Calculated properties

Task: estimate the LDA result for CaSr3S4 (P4/mmm).
Answer: hole effective mass mh* harmonically averaged over directions 0.469 mₑ

Task: estimate the vdW-DF3-opt1 result for Ga4NP3 (P3m1).
Answer: mean atomic volume 18.0 Å3/atom

Q: What does Hartree-Fock give for CeBr3 (P63/m)?
A: The maximum atom-resolved spin moment is 0.988 μ_B.

Task: estimate the N12 result for Sn4SeS3 (Pm).
Answer: computed lowest direct band-gap energy E_dir 0.676 eV
In experiments on SnS0.75Se0.25 (alloy, orthorhombic, Pnma), the smallest direct gap is 1.2 eV (film, UV-Vis transmission).

Task: estimate the rVV10 result for C10H5Cl2NO2 (P-1) (under 1 GPa) (remark: doubtful).
Answer: electron band mass 5.38 mₑ

Q: What does GGA-PBEsol give for Hg2InAlCl4 (Cm)?
A: The hole effective mass mh* harmonically averaged over directions is 0.182 mₑ, the GH is 3.47 GPa, the Young's modulus (Voigt–Reuss–Hill average) is 9.31 GPa, the ν_VRH is 0.342, the longitudinal sound velocity vl (polycrystalline) is 1.747 km/s and the isotropic aggregate VS is 0.857 km/s.

Q: What does GGA-PBEsol give for Ti2MgHfP2 (I4mm)?
A: The mean atomic volume is 15.9 Å3/atom.

Task: estimate the vdW-DF2 result for Fe7Pd3 (P3m1) (on the lattice of Fe7Co3).
Answer: density of states within about 0.2 eV of the Fermi energy 1.345 states/eV per atom, spin polarisation in the vicinity of the Fermi level -26.55 % and maximum atom-resolved spin moment 2.601 μ_B

Q: What does rev-vdW-DF2+SOC give for Ir3MnO8 (R-3m) (ε_[11-20] = +2%, uniaxial)?
A: The density of states within about 0.4 eV of the Fermi energy is 0.586 states/eV per atom, the maximum atom-resolved spin moment is 2.841 μ_B and the largest magnitude of the atomic orbital moment μL is 0.050 μ_B.

Task: estimate the GGA-PBEsol result for monoclinic TaBiBa2O6 (+3% (010) biaxial strain).
Answer: average in-plane normal stress (+ tensile, − compressive) 6.323 GPa

Task: estimate the r²SCAN result for TaHfSTe3 (P3m1).
Answer: density of states within about 0.2 eV of the Fermi energy 0.575 states/eV per atom

Q: What does GGA-PBEsol give for Ge4SSeTe2 (R3m) (10% unlike-species pairs, R3m ordering)?
A: The mean atomic volume is 23.3 Å3/atom.

Task: estimate the r²SCAN+SOC result for Pd2CuIn (P4/mmm).
Answer: density of states within about 0.2 eV of the Fermi energy 0.208 states/eV per atom and Fermi-surface average of vF 6.257 10⁵ m/s

Q: What does GW (G0W0 from PBEsol) give for hexagonal Li3Sb (P63/mmc) (+3.6% (0001) biaxial strain)?
A: The computed lowest direct band-gap energy E_dir is 2.500 eV.
When Li3Sb (Fm-3m) is measured, the smallest direct gap is 3.1 eV (film, optical).

Q: What does GGA-PBEsol give for In5CoY (P4/mmm)?
A: The reflectance at 589 nm is 65.22 %, the index of refraction at 589 nm is 3.949, the extinction coefficient k at 589 nm is 4.575, the index of refraction at 193 nm is 0.761 and the extinction coefficient k at 193 nm is 2.275.

Task: estimate the HSE06 result for Al5CoGd (P4/mmm).
Answer: density of states within about 0.2 eV of the Fermi energy 0.223 states/eV per atom, spin polarisation in the vicinity of the Fermi level 0.98 % and maximum atom-resolved spin moment 7.118 μ_B

Task: estimate the GGA-PBEsol result for SnMgCu2STe3 (Cm).
Answer: E_form -0.34 eV atom⁻¹

Q: What does HSE06 give for Lu3FeO6 (Cmc21) (on the lattice of La3FeO6)?
A: The maximum atom-resolved spin moment is 4.092 μ_B and the median photon energy hν for optical transitions is 10.13 eV.

Task: estimate the HSE06+D3(BJ) result for Hf2NbSnS8 (P2/m) (+1% uniaxial strain along [001]).
Answer: density of states within about 0.4 eV of the Fermi energy 0.180 states/eV per atom, energy relative to the unstrained structure 0.907 meV/atom and uniaxial stress (tension positive) 1.337 GPa

Q: What does WC give for Ir7Fe (Fm-3m) (remark: not the ground state)?
A: The magnetic moment per atom is 0.41 Bohr magnetons per atom.

Task: estimate the SOGGA result for Fe2CrMn5Mo4 (C2/m).
Answer: computed bandgap 0.00 eV

Task: estimate the RPA@r²SCAN result for NiMoTi2 (P4/mmm).
Answer: E_form -0.22 eV atom⁻¹

Q: What does optB86b-vdW give for InBiSe2Te (R-3m)?
A: The computed bandgap is 0.51 eV.

Q: What does HSE06 give for Dy4SnSiS2 (I-4m2)?
A: The computed bandgap is 0.00 eV.

Q: What does r²SCAN give for RhSc2Mg (P4/mmm) (using the MgSc2Co cell parameters)?
A: The bulk modulus is 64 GPa.

Q: What does HSE06+D3(BJ) give for LiHSe (P-1) (on the lattice of InHSe)?
A: The computed lowest direct band-gap energy E_dir is 2.511 eV.

Task: estimate the r²SCAN result for CuLa4O7 (C2/m) (ε_[100] = -1.6%, uniaxial).
Answer: density of states within about 0.4 eV of the Fermi energy 0.062 states/eV per atom, energy relative to the unstrained structure 1.686 meV/atom and uniaxial stress (tension positive) -2.187 GPa

Q: What does r²SCAN give for CoZn (P4/mmm) (remark: doubtful: it relaxed to a cell whose proportions differ from the given one's by over 8%)?
A: The mean atomic volume is 12.1 Å3/atom.

Task: estimate the MACE-MPA-0 (machine-learned potential) result for Pd3Mg3P4 (P-43m) (remark: without LO-TO splitting).
Answer: ω_max(Γ) 313 cm-1

Task: estimate the LDA result for MnAu2 (I4/mmm).
Answer: density of states within about 0.2 eV of the Fermi energy 0.327 states/eV per atom, Fermi-surface average of vF 7.517 10⁵ m/s, spin polarisation in the vicinity of the Fermi level -3.80 % and maximum atom-resolved spin moment 3.712 μ_B
As measured, it has an ordered moment of 3.04 μB (tetragonal, for Mn, 290 K).

Q: What does r²SCANh give for GeS2 (P21/c) (using the SiS2 cell parameters)?
A: The computed bandgap is 3.35 eV.
When unstrained GeS2 (amorphous) is measured, the optical gap is 3.2 eV (298 K, approximate).

Q: What does AM05 give for wurtzite AlSb?
A: The computed lowest direct band-gap energy E_dir is 0.983 eV.
In experiments on AlSb (F-43m), the smallest direct gap is 2.22 eV.